Calculated properties

Q: What does r²SCAN+rVV10 give for MnTh₂Se₅ (C2/c, monoclinic)?
A: The volume is 24.8 Å³ per atom.

Task: estimate the r²SCAN+U result for CaCuMg₆O₈ (P4/mmm, tetragonal).
Answer: volume 9.9 Å³ per atom

Task: estimate the DFT-r2SCAN result for Nb₃Mo₅ (Imm2, orthorhombic).
Answer: volume 16.4 Å³ per atom

Q: What does DFT-r2SCAN give for BaCu₃Ga (Imma, orthorhombic)?
A: The volume is 20.2 Å³ per atom.

Task: estimate the DFT-r2SCAN result for La₂PmCuS₅ (Cmc2₁, orthorhombic).
Answer: volume 22.6 Å³ per atom

Q: What does DFT-r2SCAN give for NbCo₅ (Cmmm, orthorhombic)?
A: The volume is 11.7 Å³ per atom.

Q: What does DFT-r2SCAN give for MnAg3Au12 (P4/mmm)?
A: The volume is 17.3 Å³ per atom.

Task: estimate the r²SCAN+U+rVV10 result for WF5 (C2/c).
Answer: volume 13.7 Å³ per atom

Q: What does r²SCAN+rVV10 give for BaAg2SbAs (P4/nmm)?
A: The volume is 25.0 Å³ per atom.

Task: estimate the DFT-r2SCAN result for Sc₂Ru₅Si₃ (Cmc2₁, orthorhombic).
Answer: volume 14.6 Å³ per atom

Task: estimate the DFT-r2SCAN result for CsTl(SO4)2 (R-3).
Answer: volume 16.1 Å³ per atom

Measurements on CaCe(CO3)2F (C2/c) find a volume of 12.14 Å³/atom (diffraction).
Q: What does r²SCAN+U give for synchysite-(Ce) (CaCe(CO₃)₂F)?
A: The volume is 12.1 Å³ per atom.

Task: estimate the DFT-r2SCAN result for TbErCu₂O₄ (P3̄m1, trigonal).
Answer: volume 15.2 Å³ per atom

Task: estimate the r²SCAN+rVV10 result for K₅Br₄F (I4/mmm, tetragonal).
Answer: volume 32.2 Å³ per atom

Q: What does r²SCAN+rVV10 give for TaNiS₅ (Cmcm, orthorhombic)?
A: The volume is 18.5 Å³ per atom.

Q: What does r²SCAN+rVV10 give for PaPo₂ (Immm, orthorhombic)?
A: The volume is 33.4 Å³ per atom.

Q: What does DFT-r2SCAN give for Hf2TiPt9 (P4/mmm)?
A: The volume is 15.8 Å³ per atom.

Task: estimate the r²SCAN+rVV10 result for CaPbSn₂S₄ (P2/m, monoclinic).
Answer: volume 24.6 Å³ per atom

Q: What does r²SCAN+U give for CuPdO2 (Pmna)?
A: The volume is 11.6 Å³ per atom.

Q: What does DFT-r2SCAN give for Nb₂Al₃ (Fdd2, orthorhombic)?
A: The volume is 16.3 Å³ per atom.

Q: What does r²SCAN+U give for Ba₃Cr₂NpO₉ (P3̄m1, trigonal)?
A: The volume is 13.6 Å³ per atom.

Task: estimate the r²SCAN+rVV10 result for Sn₅Se₅S (C2/m, monoclinic).
Answer: volume 26.4 Å³ per atom

Q: What does DFT-r2SCAN give for Ag₂HfAs₂O₆ (C2/m, monoclinic)?
A: The volume is 16.9 Å³ per atom.

Task: estimate the DFT-r2SCAN result for Pd2HfIn (Fm-3m).
Answer: volume 17.5 Å³ per atom